CuZr in Pm$\bar{3}$m, cubic, under uniaxial strain of -0.5% in the [110] direction by r²SCAN => density of states within about 0.2 eV of the Fermi level 1.384 states/eV per atom, mean Fermi velocity 2.918 10⁵ m/s, energy relative to the unstrained cell 0.178 meV/atom, uniaxial stress, positive in tension -0.266 GPa
Mg$_{2}$ZnPb$_{2}$ in P2/c, monoclinic by r²SCAN => density of states within about 0.2 eV of the Fermi level 0.407 states/eV per atom
Al$_{4}$C$_{2}$Ge in R3m, rhombohedral, at 12 GPa by LDA => density of states within about 0.2 eV of the Fermi level 0.364 states/eV per atom
AuCuAl$_{4}$ in I422, tetragonal, under uniaxial strain of +2% in the [001] direction by r²SCAN => density of states within about 0.2 eV of the Fermi level 0.334 states/eV per atom
ordered In$_{2}$S$_{1.5}$Te$_{1.5}$ in C2/m, monoclinic, (100) biaxial strain, ε = -2% by rVV10 => density of states within about 0.2 eV of the Fermi level 0.170 states/eV per atom, energy relative to the unstrained cell 5.339 meV/atom, mean in-plane stress, positive in tension -1.563 GPa
Ru$_{2}$NbN$_{3}$ in P$\bar{3}$m1, trigonal by PBE (remark: doubtful) => density of states within about 0.2 eV of the Fermi level 0.312 states/eV per atom
SbBN2 in R3m by PW91 => density of states within about 0.2 eV of the Fermi level 0.236 states/eV per atom, mean Fermi velocity 4.834 10⁵ m/s
ordered Zr$_{0.25}$Ti$_{0.75}$N in C2/m, monoclinic, (010) biaxial strain, ε = +2% by PBE => density of states within about 0.2 eV of the Fermi level 0.434 states/eV per atom, energy relative to the unstrained cell 12.29 meV/atom, mean in-plane stress, positive in tension 9.484 GPa
LaOs$_{3}$Si$_{2}$ in P6/mmm, hexagonal by r²SCAN (remark: doubtful) => density of states within about 0.2 eV of the Fermi level 0.803 states/eV per atom
RhCo in R$\bar{3}$m, rhombohedral by vdW-DF-cx => density of states within about 0.2 eV of the Fermi level 1.553 states/eV per atom, mean Fermi velocity 3.429 10⁵ m/s, spin polarisation near the Fermi level -25.35 %, largest spin moment on one atom 1.799 μB
NiFe in C2/m, monoclinic by r²SCAN => density of states within about 0.2 eV of the Fermi level 0.724 states/eV per atom, mean Fermi velocity 3.690 10⁵ m/s, spin polarisation near the Fermi level -61.68 %, largest spin moment on one atom 2.934 μB; vs observed: NiFe (alloy, Fm-3m): ordered moment 2.6 μB (for Fe, neutron diffuse scattering)
PtInAl in F$\bar{4}$3m, cubic, (001) biaxial strain, ε = +1.2% by PBEsol => density of states within about 0.2 eV of the Fermi level 0.383 states/eV per atom, mean Fermi velocity 10.76 10⁵ m/s, energy relative to the unstrained cell 2.458 meV/atom, mean in-plane stress, positive in tension 1.636 GPa
gupeiite (triiron silicide) by TPSS => density of states within about 0.2 eV of the Fermi level 0.742 states/eV per atom, mean Fermi velocity 2.501 10⁵ m/s, spin polarisation near the Fermi level -3.81 %, largest spin moment on one atom 2.478 μB; vs observed: ordered moment 2.4 μB (for Fe)
Co$_{3}$PdSi$_{4}$ in R3, rhombohedral, (10$\bar{1}$0) biaxial strain, ε = -2% by WC => density of states within about 0.2 eV of the Fermi level 0.412 states/eV per atom, energy relative to the unstrained cell 10.65 meV/atom, mean in-plane stress, positive in tension -7.800 GPa
ordered W$_{0.5}$Mo$_{0.5}$N in P$\bar{3}$m1, trigonal by r²SCAN => density of states within about 0.2 eV of the Fermi level 0.428 states/eV per atom, mean Fermi velocity 7.515 10⁵ m/s
Mg$_{2}$SbSe$_{2}$ in P6$_{3}$/mmc, hexagonal by r2SCAN+D4 (remark: doubtful) => density of states within about 0.2 eV of the Fermi level 0.722 states/eV per atom
gold by PBEsol => density of states within about 0.2 eV of the Fermi level 0.284 states/eV per atom, mean Fermi velocity 13.35 10⁵ m/s, shear modulus (Hill average) 23.78 GPa, Young's modulus (Hill average) 68.26 GPa, elastic constant C11 193.7 GPa, elastic constant C12 167.3 GPa; vs observed: shear modulus 27 GPa (fcc), Young's modulus 78.5 GPa (fcc), C11 190 GPa (fcc, 298 K), C12 157 GPa (single crystal, 298 K, adiabatic)
Ta4NbC5 in R-3m, +3% biaxial strain in the (0001) plane by optB88-vdW => density of states within about 0.2 eV of the Fermi level 0.368 states/eV per atom
PbSnO2S in P4/mmm by PBEsol (remark: doubtful) => density of states within about 0.2 eV of the Fermi level 0.060 states/eV per atom
V in Im-3m by PBEsol => density of states within about 0.2 eV of the Fermi level 1.775 states/eV per atom, mean Fermi velocity 3.936 10⁵ m/s
WCoAs in P4/nmm, tetragonal by PBE => density of states within about 0.2 eV of the Fermi level 0.875 states/eV per atom, spin polarisation near the Fermi level 10.24 %, largest spin moment on one atom 0.262 μB
AgGaOSe in Pm by PBEsol => density of states within about 0.2 eV of the Fermi level 0.186 states/eV per atom
HfZrN2 in R-3m, -2.25% biaxial strain in the (0001) plane, other dimensions held by PW91 => density of states within about 0.2 eV of the Fermi level 0.297 states/eV per atom, mean Fermi velocity 8.661 10⁵ m/s, energy relative to the unstrained cell 24.66 meV/atom, mean in-plane stress, positive in tension -15.30 GPa
In3GaN3As in Pm, -3.6% uniaxial strain along [100] by LDA => density of states within about 0.2 eV of the Fermi level 0.104 states/eV per atom, energy relative to the unstrained cell 12.29 meV/atom, uniaxial stress, positive in tension -6.364 GPa
Ti$_{3}$W$_{3}$Zn$_{4}$ in Amm2, orthorhombic by LAK => density of states within about 0.2 eV of the Fermi level 0.775 states/eV per atom
TaZrCN in P3m1, trigonal by r2SCAN+D3(BJ)-ATM => density of states within about 0.2 eV of the Fermi level 0.678 states/eV per atom, mean Fermi velocity 2.939 10⁵ m/s
In$_{2}$GaSe$_{3}$ in Immm, orthorhombic, lattice parameters set to In$_{2}$GaTe$_{3}$ values by LAK => density of states within about 0.2 eV of the Fermi level 0.302 states/eV per atom
B2 CaTl, +3.38% shear deformation between [001] and [110] by LDA => density of states within about 0.2 eV of the Fermi level 0.473 states/eV per atom, mean Fermi velocity 8.974 10⁵ m/s, energy relative to the unstrained cell 3.669 meV/atom, shear stress 1.309 GPa
Bi$_{2}$SbTe$_{3}$ in P$\bar{3}$m1, trigonal by LDA (remark: doubtful) => density of states within about 0.2 eV of the Fermi level 0.567 states/eV per atom
SrCaRu2O6 in I-42m by optB88-vdW => density of states within about 0.2 eV of the Fermi level 0.538 states/eV per atom, spin polarisation near the Fermi level -31.84 %, largest spin moment on one atom 1.198 μB
Pd2Au3In2Ge3 in P2/m, on the lattice of Pd2Au3In2Sn3 by PBEsol => density of states within about 0.2 eV of the Fermi level 0.373 states/eV per atom
Na$_{2}$KVF$_{6}$ in Fm$\bar{3}$m, cubic by PBE => density of states within about 0.2 eV of the Fermi level 0.750 states/eV per atom, spin polarisation near the Fermi level 100 %, largest spin moment on one atom 2.034 μB